{"compound": "Ga2CO", "space_group": "P-6m2", "method": "DFT (LDA)", "calculated band gap [eV]": 0.00}
{"compound": "rock-salt lead telluride", "space_group": "Fm-3m", "expt.": "band gap = 0.31 eV (rock salt, 300 K)", "method": "B3PW91", "calculated band gap [eV]": 1.57}
{"compound": "ordered Sn0.5Ge0.5", "space_group": "P3m1", "system": "-1.2% [0001] uniaxial strain", "method": "PBE+rVV10L", "calculated band gap [eV]": 0.00}
{"compound": "SnTiZrTe6", "system": "two-dimensional structure", "method": "DFT (LDA)", "calculated band gap [eV]": 0.00}
{"compound": "CdTe (cadmium telluride)", "system": "[111] axis strained by +1%, remaining dimensions unchanged", "expt.": "unstrained CdTe (F-43m): band gap = 1.5 eV (single crystal, 300 K, photoacoustic absorption edge)", "method": "WC", "calculated band gap [eV]": 0.57}
{"compound": "ordered NaCl0.6I0.4", "space_group": "C2/m", "system": "biaxially strained by -1% in the (001) plane", "method": "HSE06@PBE", "calculated band gap [eV]": 4.36}
{"compound": "Pb3C2Ge", "space_group": "Cmc21", "method": "DFT (PBEsol)", "calculated band gap [eV]": 0.00}
{"compound": "Al6WTa", "space_group": "P4/mmm", "method": "DFT (PBEsol)", "calculated band gap [eV]": 0.00}
{"compound": "GeSi3O8", "space_group": "P321", "system": "+2% biaxial strain in the (0001) plane, other dimensions held", "method": "DFT (PBEsol)", "calculated band gap [eV]": 4.43}
{"compound": "AlGa2P3", "space_group": "Imm2", "system": "sheared by +4.5% between the [001] and [100] axes", "method": "HSE06@PBE", "calculated band gap [eV]": 2.05}
{"compound": "PdNa2I6", "space_group": "I4/mmm", "method": "HSE03", "calculated band gap [eV]": 0.57}
{"compound": "ordered AlAs0.5Sb0.5", "space_group": "R3m", "system": "sheared by +3.6% between the [0001] and [1-100] axes", "method": "DFT (PBE)", "calculated band gap [eV]": 0.39}
{"compound": "KAgPdBr4", "space_group": "Pmmm", "method": "PBE0@PBE", "calculated band gap [eV]": 2.84}
{"compound": "grattarolaite (Fe3PO7)", "method": "DFT (PBE)", "remark": "not the ground state; doubtful", "calculated band gap [eV]": 0.36}
{"compound": "SnZnO2", "space_group": "Pm", "method": "r²SCAN+D3(BJ)", "calculated band gap [eV]": 0.25}
{"compound": "PbSnO2", "space_group": "Cmc21", "system": "biaxially strained by +1.5% in the (001) plane", "method": "HSE06@PBE", "calculated band gap [eV]": 2.23}
{"compound": "CrMoO6", "space_group": "Pm", "method": "HSEsol", "calculated band gap [eV]": 3.28}
{"compound": "Cu2SrO2", "space_group": "I41/amd", "system": "biaxially strained by +2% in the (001) plane", "expt.": "Cu2SrO2 (I41/amd): band gap = 3.2 eV (p-type)", "method": "DFT (LDA)", "calculated band gap [eV]": 1.81}
{"compound": "Ga2NP", "space_group": "R3m", "system": "on the lattice of Al2NP", "method": "optB88-vdW", "calculated band gap [eV]": 0.00}
{"compound": "In2ScYN4", "space_group": "Pm", "system": "biaxially strained by +1.5% in the (001) plane", "method": "LAK", "calculated band gap [eV]": 1.80}
{"compound": "CuPt-ordered GaAlAs2", "space_group": "R3m", "system": "at 0.5 GPa", "method": "GW (G0W0@PBEsol)", "calculated band gap [eV]": 1.50}
{"compound": "Ge2Au2Te5", "space_group": "P-3m1", "system": "using the Ge2Sb2Te5 cell parameters", "method": "HSEsol", "calculated band gap [eV]": 0.00}
{"compound": "GaN (gallium nitride)", "expt.": "band gap = 3.36 eV (bulk)", "method": "DFT (PBE)", "calculated band gap [eV]": 1.68}
{"compound": "Ge2Sc2Te5", "space_group": "P-3m1", "system": "biaxially strained by +2% in the (0001) plane", "method": "DFT (r2SCAN)", "calculated band gap [eV]": 0.73}
{"compound": "polar orthorhombic hafnium oxide", "space_group": "Pca21", "system": "[100] axis strained by +2%, remaining dimensions unchanged", "expt.": "unstrained HfO2 (phase not stated): band gap = 5.68 eV", "method": "WC", "calculated band gap [eV]": 4.42}
{"compound": "NbTaO5", "space_group": "Pm", "system": "under biaxial strain of +2.4% in the (001) plane, other dimensions fixed", "method": "hybrid DFT (HSE06)", "calculated band gap [eV]": 2.72}
{"compound": "Ni3Pd2RuSi3", "space_group": "Amm2", "system": "biaxially strained by +3% in the (001) plane", "method": "DFT (r2SCAN)", "calculated band gap [eV]": 0.00}
{"compound": "Ge2Bi2SeTe4", "space_group": "Cm", "method": "DFT (PBE)", "calculated band gap [eV]": 0.27}
{"compound": "MnSn2", "space_group": "I4/mcm", "system": "-0.75% biaxial strain in the (100) plane", "method": "WC", "calculated band gap [eV]": 0.00}
{"compound": "cubic perovskite cesium germanium bromide", "method": "DFT (LDA)", "calculated band gap [eV]": 0.16}
{"compound": "ordered Ba0.5Sr0.5Zr0.5Ti0.5O3", "space_group": "Pmm2", "method": "HSEsol", "calculated band gap [eV]": 3.88}
{"compound": "Pd3Pt2NiGe3", "space_group": "Pm", "method": "DFT (r2SCAN)", "calculated band gap [eV]": 0.00}